DFT results

Within DFT (PBE), the TiNbCN (11-20) surface (#160) (slab thickness = 4.6 Å) is found to have a mean distance to the nearest neighbour of 2.089 Å, a distance between the film's outermost nuclei of 3.186 Å and a shortest distance between two atoms of 2.034 Å. Within DFT (PBEsol), a (001)-oriented slab of manganese monosulfide (MnS) (approx. thickness 12 Å, Ni instead of the outermost Mn) is found to have a net magnetic moment of 1.11 μB/atom. the rutile titania (100) surface (#136) (slab thickness = 4.6 Å) was studied in DFT (PBE), where its mean distance to the nearest neighbour equals 1.824 Å, its distance between the film's outermost nuclei equals 4.143 Å and its shortest distance between two atoms equals 1.813 Å. Within HSE06 hybrid DFT, a 2D sheet of Ti2SeS3 (remark: doubtful: it includes the strain energy of another functional's geometry) is found to have an energy of mixing from TiS2 and TiSe2 as such sheets of 0.749 meV/atom. A (110)-oriented slab of SrCaPBr (slab thickness of about 9 Å, surface indexed in the ordered cell) was studied in HSE06 hybrid DFT, where its electron affinity equals 2.34 eV. the ZrTa3C4 (010) surface (#11) (slab thickness = 8.0 Å) was studied in DFT (PBE), where its surface energy equals 3.26 J/m2. Within r2SCAN+D3(BJ), a sheet of gamma-GaSe (R3m) (1 layer) is found to have a calculated smallest direct gap of 2.673 eV. Experimentally, GaSe (R3m) has a band gap of 2.3 eV (film, doped, 3 layers, 77 K, Scanning tunnelling spectroscopy). Within DFT (PBE), a Hf substitutional on Zr (Hf_Zr) in rutile-type zirconium oxide (#136) (on 1 of 8 sublattice sites) is found to have a calculated widest gap near the Fermi level of 3.751 eV and a calculated gap between filled and empty levels of 3.751 eV. Experiment gives undoped ZrO2 (phase not stated) a band gap of 5.8 eV. A sheet of WS2 (P63/mmc) (2 layers) was studied in DFT-LDA, where its hole mass (harmonic mean over directions) equals 0.893 m_e. Within PET-OMAD-S+D3(BJ) (machine-learned potential), AlInSb2 (P-4m2) is found to have a shear modulus (Hill average) of 23.49 GPa, a Young's modulus (Hill average) of 60.92 GPa, an energy of mixing from InSb and AlSb in the F-43m structure of 6.634 meV/atom, a Poisson's ratio (Hill average) of 0.297, a longitudinal speed of sound in a polycrystal of 3.944 km/s and a transverse speed of sound in a polycrystal of 2.119 km/s. TaNbO5 (Pmn21) was studied in r2SCAN meta-GGA, where its calculated widest gap near the Fermi level equals 2.437 eV and its calculated gap between filled and empty levels equals 2.437 eV. TiNbSi4 (#22) was studied in DFT (PBEsol), where its formation energy equals -0.66 eV/atom. Within PET-OMAD-S (machine-learned potential), Li3Cl2I (#139) is found to have a lowest optical phonon at the zone centre (negative if imaginary) of -103.5 cm⁻¹. Within DFT (PBEsol), K2HgO2 (I4/mmm) is found to have a lattice constant a of 3.892 Å, a lattice constant c of 13.95 Å, a density of 4.886 g/cm³, a mean distance to the nearest neighbour of 2.239 Å and a shortest distance between two atoms of 1.980 Å. In experiments on K2HgO2 (I4/mmm), a = 3.92, c = 13.974 Å (diffraction). Within DFT (PBEsol), the 2H-indium(III) arsenide (10-10) surface (slab thickness = 14.9 Å) is found to have an electron affinity of 4.45 eV. In experiments on InAs (F-43m), the electron affinity is 4.9 eV. Within r2SCAN meta-GGA, the BaCoMnGe2 (010) surface (#43) (slab thickness = 5.3 Å) is found to have a calculated band gap of 0.00 eV. Within PBE+D3(BJ), Pb substituting for Ga (site 2 of 2) in InGaSe2 (P3m1) (1 in 8) is found to have a substitution energy of 1.28 eV. Within DFT-LDA, the neutral Sn vacancy (V_Sn) in SnPbSSe (#160) (28-atom supercell, referenced to the pure elements) (remark: doubtful: it includes the strain energy of another functional's geometry) is found to have a formation energy of 1.69 eV. Within PET-MAD-S 1.6 (machine-learned potential), a 2D sheet of Nb2W3S5Se5 (#8) (1 ML) (remark: doubtful: it includes the strain energy of another functional's geometry) is found to have a cleavage energy of 0.02 J/m2. Within PBE+D3(BJ), the (100) surface of In2GaP3 (I-4m2) (4.0 Å film) is found to have an ionization energy of 5.33 eV. Within DFT-LDA, the CdZnS2 (11-20) surface (#156) (slab thickness = 6.0 Å) is found to have an electron affinity of 4.32 eV. Within DFT (PBEsol), the (11-20) surface of Nb2CoCuSn2 (P3m1) (6.5 Å film) is found to have a surface energy of 1.74 J/m2. The neutral Ta vacancy (V_Ta) in Li2TaNbO6 (#146) (40-site supercell) was studied in DFT (PBEsol), where its mean outward shift of the defect site's first shell of neighbours equals 0.324 Å and its largest shift of a host atom equals 0.531 Å. N substituting for O (next to 2 Hf and 1 Sn) in HfSnO4 (Cmmm) (under -0.8% of biaxial strain in the (010) plane ({110} on the underlying tetragonal axes), 6.25% N) was studied in DFT (PBEsol), where its lattice constant a equals 6.720 Å, its lattice constant b equals 6.851 Å, its lattice constant c equals 3.169 Å, its mean distance from the doped site to its 3 nearest neighbours equals 2.098 Å and its change in volume per atom equals 0.127 %.